r2SCAN+D3(BJ) gives PtSnS2Se2 in C2/m (+0.8% uniaxial strain along [001]) a volume per atom of 23.3 Å^3/atom.
HSE gives CsCuGe2 in P42/mmc a volume per atom of 52.8 Å^3/atom.
HSE predicts that BaGa3Mg intermetallic in I4mm has a volume per atom of 24.2 Å^3/atom.
HSE gives lanthanum iron germanide (LaFe2Ge2) in I4/mmm a volume per atom of 17.0 Å^3/atom.
r²SCAN predicts that LuSc3In4 intermetallic in I4/mmm has a volume per atom of 22.9 Å^3/atom.
PET-OMat-S (machine-learned potential) predicts that nickel telluride (NiTe2) in Pnnm has a volume per atom of 22.7 Å^3/atom. When NiTe2 (P-3m1) is measured, the volume is 22.94 Å³/atom (diffraction).
r2SCAN+SOC predicts that HgPb4SSe4 in R3m has a volume per atom of 36.0 Å^3/atom.
r²SCAN gives Ta3VSn4 intermetallic in Amm2 a volume per atom of 21.7 Å^3/atom.
r²SCAN gives RbVF6 in R-3m a volume per atom of 15.5 Å^3/atom.
SevenNet-l3i5 (machine-learned potential) predicts that BiPbO2F in P21/m has a volume per atom of 19.0 Å^3/atom.
r2SCAN+D3(BJ) predicts that titanium molybdenum sulfide (TiMoS4) in R3m has a volume per atom of 18.3 Å^3/atom.
r2SCAN+rVV10 predicts that magnesium zinc telluride (Mg5ZnTe6) in P-31m (-2% uniaxial strain along [0001]) has a volume per atom of 25.3 Å^3/atom.
r²SCAN gives GeTe in P63/mmc a volume per atom of 27.2 Å^3/atom. Measurements on GeTe (Fm-3m) find a volume of 27.27 Å³/atom (diffraction).
GGA-PBEsol gives Li2LuBiTe4 in P2/m a volume per atom of 27.7 Å^3/atom.
LDA predicts that Ag2TeI6 in P-31m has a volume per atom of 32.8 Å^3/atom.
r²SCAN predicts that CdCu2GeSeS3 in P1 has a volume per atom of 20.6 Å^3/atom.
TM predicts that magnesium germanide (MgGe2) in R-3m has a volume per atom of 20.3 Å^3/atom.
GGA-PBEsol predicts that MgZrPbO5 in P-1 has a volume per atom of 12.7 Å^3/atom.
SCAN+rVV10 predicts that Te2As2Se in C2/m has a volume per atom of 26.5 Å^3/atom.
PET-MAD-S 1.6 (machine-learned potential) gives Cu3AlS4 in I-42m (+0.75% uniaxial strain along [001]) a volume per atom of 17.9 Å^3/atom.
AM05 predicts that cesium sodium phosphide (CsNa2P) in Pmmn has a volume per atom of 31.9 Å^3/atom.
MACE-MPA-0 (machine-learned potential) predicts that barium hafnium sulfide (Ba2HfS4) in I4/mmm has a volume per atom of 27.8 Å^3/atom.
r²SCAN gives Hf3Zr5Al4 intermetallic in Cm a volume per atom of 20.8 Å^3/atom.
SCAN gives PtAuZn intermetallic in I4mm a volume per atom of 14.9 Å^3/atom.